[DFT (LDA)] NbMo (Cmmm): electronic DOS in a window of about ±0.2 eV centered on the Fermi energy = 0.588 states/eV per atom, mean magnitude of the group velocity on the Fermi surface = 8.167 10⁵ m/s
[PBE+D3(BJ)] 3R-WS2, (0001) in-plane biaxial strain of -1.2%: theoretical band-gap energy = 0.94 eV [experiment: unstrained WS2 (3R, R3m): optical gap 2.07 eV]
[DFT-PBEsol] paraelectric LiNbO3, pressure: 12 GPa: mean atomic volume = 9.9 Å3/atom [experiment: LiNbO3 (R-3c) at ambient pressure: volume 10.29 Å³/atom (diffraction)]
[DFT-PBEsol] TaNb3O8 (Cmmm), +1% [001] uniaxial strain: first-shell Nb bond distance (max.) = 2.082 angstrom, average transverse strain = -0.332 %
[PBE+U] Mn3GeO5 (P-421m): a-axis lattice constant = 6.837 angstrom, lattice constant c = 4.910 angstrom
[rSCAN] TaWMo2Ge4Si4 (Imm2), pressure: 20 GPa: electronic DOS in a window of about ±0.4 eV centered on the Fermi energy = 0.247 states/eV per atom
[LDA+U] Ba2FeTaO6 (P4/mmm), -4.5% [110] uniaxial strain (remark: not the ground state): magnetic moment = 0.49 μB/atom
[MEAM (force field)] fct PtFe, pressure: 1.5 GPa: mean atomic volume = 13.1 Å3/atom [experiment: PtFe (P4/mmm) at ambient pressure: volume 13.80 Å³/atom (diffraction)]
[PET-OMAD-S+D3(BJ) (machine-learned potential)] In2AlGaO6 (R3), (0001) in-plane biaxial strain of -1.2%: strain energy per atom = 3.714 meV atom⁻¹, mean in-plane stress σ∥ (positive = tensile) = -4.709 GPa
[DFT-PBEsol] Al2O3 (R3m), +2.4% uniaxial strain along [0001]: minimum optical phonon frequency ω_min at the Γ point (imaginary modes negative) = 220.2 1/cm
[HSE06@PBE] Ga4AlAs5 (I-4): theoretical lowest direct band-gap energy E_dir = 1.538 eV [experiment: Al0.2Ga0.8As (alloy, F-43m): band gap 1.76 eV (film, low temperature, -400 mV bias, photocurrent onset)]
[DFT-PBEsol] Hf2S2SeTe (Pm), -1% [010] uniaxial strain: theoretical band-gap energy = 0.00 eV
[DFT-r2SCAN] MoO3 (Pm-3m): Hill shear modulus = 122.4 GPa, Young's modulus (Voigt–Reuss–Hill average) = 311.8 GPa, elastic tensor component C11 = 587.2 GPa, elastic tensor component C12 = 51.39 GPa, elastic tensor component C44 = 67.91 GPa
[DFT-PBEsol] HfNi2Si2 (I4/mmm): electronic DOS in a window of about ±0.2 eV centered on the Fermi energy = 0.516 states/eV per atom
[PBEsol+D3(BJ)] Li2GeS3 (Cc) (remark: doubtful): CBM effective mass = 1.24 m₀
[DFT (LDA)] CdMg2ZnS3Se (Cm), (001) in-plane biaxial strain of -2.4%: CBM effective mass = 0.17 m₀
[PET-OMat-S (machine-learned potential)] CsCr2O6 (Fd-3m): minimum optical phonon frequency ω_min at the Γ point (imaginary modes negative) = -415.4 1/cm
[DFT-PBEsol] Al2AsN (Cm), +1% biaxial strain in the (010) plane: mean atomic volume = 15.8 Å3/atom
[DFT-PBE] NbAs (I41md): incompressibility = 162 GPa [experiment: bulk modulus 179.6 GPa (tetragonal, powder, 300 K, high-pressure XRD)]
[DFT-PBEsol] Al6P5As (P3m1): mean atomic volume = 20.8 Å3/atom
[PET-MAD-S 1.6 (machine-learned potential)] corundum-type In2O3: mean atomic volume = 12.7 Å3/atom [experiment: volume 12.61 Å³/atom (diffraction)]
[DFT-PBEsol] HfV2N3 (I4/mmm), in the unit cell of HfTi2N3: avg. NN distance rNN = 2.029 angstrom, average of the 6 shortest interatomic distances from the V site = 2.164 angstrom
[WC] In5AlSb6 (P-4m2) (remark: doubtful: it includes the strain energy of another functional's geometry): E_f = -0.08 eV/atom
[DFT (LDA)] SnVGe2 (P-4m2): electronic DOS in a window of about ±0.2 eV centered on the Fermi energy = 0.792 states/eV per atom, spin polarization P close to the Fermi level = 62.41 %, largest atomic spin magnetic moment = 0.755 μ_B